SrNi2(PO4)2·2H2O [C2/m]; r²SCAN+U+rVV10; volume 9.4 Å^3/atom; vs observed: volume 9.52 Å³/atom (296 K, diffraction)
YThPt2 [Amm2]; DFT (r2SCAN); volume 23.3 Å^3/atom
Hf6O9N2 [P1]; DFT (PBE); volume 12.6 Å^3/atom
Ag3NSeO3 [R3c]; DFT (r2SCAN); volume 14.9 Å^3/atom
VFeRuSi [F-43m]; r²SCAN+rVV10; volume 12.1 Å^3/atom
LiMg2F5 [Cc]; DFT (r2SCAN); volume 10.6 Å^3/atom
tantalum(IV) telluride (TaTe2) [C2/m]; r²SCAN+rVV10; volume 26.6 Å^3/atom
Mo2AlSi3 [C2]; DFT (r2SCAN); volume 13.8 Å^3/atom
Hf2TcRu [Fm-3m]; DFT (r2SCAN); volume 16.9 Å^3/atom
Ba3MnO4 [Pmn21]; r²SCAN+rVV10; volume 21.1 Å^3/atom
Cs3Mn5O12 [P1]; r²SCAN+U; volume 18.5 Å^3/atom
magnesium monosulfide (MgS) [Pm-3n]; DFT (r2SCAN); volume 27.8 Å^3/atom; vs observed: MgS (Fm-3m): volume 17.61 Å³/atom (diffraction)
Rb4Cu2Fe4O9 [P-1]; r²SCAN+rVV10; volume 17.4 Å^3/atom
VCr4Al2C3 [R-3m]; DFT (r2SCAN); volume 10.9 Å^3/atom
PtICl [Pc]; r²SCAN+D4; volume 27.5 Å^3/atom
Rb2AgNiF6 [I4/mmm]; r²SCAN+U; volume 15.1 Å^3/atom
bismuth manganese trioxide (BiMnO3) [Cc]; r²SCAN+U; volume 12.4 Å^3/atom
Cu5O6 [C2/m]; r²SCAN+rVV10; volume 10.3 Å^3/atom
rhenium(IV) fluoride (ReF4) [Fdd2]; r²SCAN+rVV10; volume 13.0 Å^3/atom
La2Ni2I [C2/m]; DFT (r2SCAN); volume 26.5 Å^3/atom
ScMn6AlGe5 [P-6m2]; DFT (r2SCAN); volume 14.3 Å^3/atom
NaV2F6 [P42nm]; r²SCAN+U; volume 12.3 Å^3/atom
Ni3MnFe2O8 [R-3m]; DFT (r2SCAN); volume 10.0 Å^3/atom
scandium oxide chloride (ScOCl) [Pmmn]; optB86b-vdW; volume 18.5 Å^3/atom
Ti2O3(SO4) [P6222]; hybrid DFT (HSE06); volume 13.7 Å^3/atom
Ca4BiBr5 [C2/m]; r²SCAN+rVV10; volume 33.0 Å^3/atom
ordered CoTe0.5Se0.5 [P-6m2]; r²SCAN+rVV10; volume 17.1 Å^3/atom
BaCaFeN2 [C2/m]; DFT (r2SCAN); volume 19.7 Å^3/atom
LaNi3B2 [P6/mmm]; DFT (r2SCAN); volume 11.7 Å^3/atom
SrEuPI [C2/m]; DFT (r2SCAN); volume 33.5 Å^3/atom
Pd2OF2 [C2/c]; DFT (r2SCAN); volume 13.4 Å^3/atom
Mo4CoB3 [I4/mcm]; DFT (r2SCAN); volume 10.9 Å^3/atom